Calculated properties

compound; space group; theory; remark; cell volume per atom [Å³ per atom]; experimental value
alpha-cristobalite silicon dioxide; -; MACE-MPA-0 (machine-learned potential); -; 15.5; volume = 14.11 Å³/atom (10 K, diffraction)
CsPbBrCl2; Pmn2_1; GGA-PBEsol; -; 33.9; -
SrCuO2; Cmcm; GGA-PBE; -; 14.8; -
Rb2CaSnCl5Br; Amm2; GGA-PBEsol; -; 32.9; -
CdMg3O4; Cm; MACE-MPA-0+D3(BJ) (machine-learned potential); -; 12.9; -
Cu2InAlO4; C2/m; GGA-PBEsol; -; 11.7; -
Hf2NbZr3Zn6; Cmm2; GGA-PBEsol; -; 17.2; -
Cu2In2STe3; C2; GGA-PBE; -; 28.5; -
PtCoO2; R-3m; MACE-MPA-0 (machine-learned potential); -; 10.9; -
Ni2Cl3Br; C2/m; rev-vdW-DF2; -; 20.5; -
In3Ga2PAs4; R3m; PET-OMat-S (machine-learned potential); -; 26.7; -
LiCaZr2Pt12; I4/mmm; PET-OMat-S (machine-learned potential); -; 16.3; -
In3Al2P5; I-4m2; GGA-PBEsol; -; 23.2; -
epsilon-InSe; P-6m2; PET-OMAD-S+D3(BJ) (machine-learned potential); -; 27.3; -
HfTi2N3; P-3m1; GGA-PBEsol; -; 10.0; -
Bi2Sb6SeSTe10; Pm; PBE+D3(BJ); -; 30.8; -
zinc-blende GeC; F-43m; MACE-MPA-0+D3(BJ) (machine-learned potential); -; 12.1; -
beta-tin-type indium(III) antimonide; I-4m2; GGA-PBE; -; 28.9; InSb (F-43m): volume = 34.12 Å³/atom (diffraction)
Hf2S3Se; Cm; rVV10; -; 23.5; -
HfZrTi2O8; I-4; SevenNet-l3i5 (machine-learned potential); -; 10.9; -
FeRu; P4/mmm; GGA-PBEsol; doubtful; 11.7; -
Ga3Te2Se; Cm; MACE-MPA-0+D3(BJ) (machine-learned potential); -; 27.6; -
zirconium titanate (ZrTiO4); P2/c; GGA-PBE; -; 13.1; -
rhombohedral bismuth(III) telluride; -; r2SCAN+rVV10; -; 35.1; volume = 33.87 Å³/atom (diffraction)
InGa4AlN6; Cm; GGA-PBE; -; 12.2; -
hexagonal close-packed magnesium metal; -; MEAM (force field); -; 23.2; volume = 23.24 Å³/atom (diffraction)
Sn2GeSi3N8; Pm; PET-MAD-S 1.6+D3(BJ) (machine-learned potential); -; 12.3; -
WSSe; R3m; PET-MAD-S 1.6+D3(BJ) (machine-learned potential); -; 19.2; -
NiFe; P4/mmm; GGA-PBEsol; -; 10.7; -
ScGaO3; R32; r²SCAN; -; 10.8; -
Mg4SnSi3N8; R3m; PET-OMAD-S (machine-learned potential); -; 11.6; -
BeTi; R-3m; r²SCAN; -; 12.6; -